Simulation summary

| compound | symmetry | system | lab value | functional | remark | result |
|---|---|---|---|---|---|---|
| (100)-oriented AsSZr surface | Immm | 3.6-Å-thick slab | - | PET-MAD-S 1.6 (machine-learned potential) | - | E_surf 1.0 J/m^2 |
| (100)-oriented InRh3 surface | Pmmn | 6.8-Å-thick slab | - | r2SCAN | - | E_vac − EF 4.7 eV |
| Ba2SnBi2 | Immm | (001) surface, 5.1 Å film | - | SevenNet-0 (machine-learned potential) | - | E_surf 0.4 J/m^2 |
| ordered BeZnTe0.5S1.5 | Cm | - | - | PBEsol | - | average electron effective mass 0.22 m_e |
| O4TaY | Pmn2_1 | - | O4TaY (M' monoclinic, P2/c): formation enthalpy = -2067 kJ/mol (powder, 298 K, oxide melt solution calorimetry with literature oxide enthalpies) | r2SCAN+rVV10 | - | formation energy -3.4 eV per atom |
| Ag8Al | I4/mmm | - | - | r2SCAN+D4 | doubtful: it includes the strain energy of another functional's geometry | formation energy 0.0 eV per atom |
| H4IN | P4/nmm | 2D slab, number of layers: 1 | - | LDA | - | average electron effective mass 0.52 m_e |
| Zn2SiO4 | I-42d | V substituting for Si, 1 in 4 | undoped Zn2SiO4 (willemite, R-3): band gap = 5.4 eV | DD-r2SCANH | doubtful | computed largest gap near EF 4.690 eV |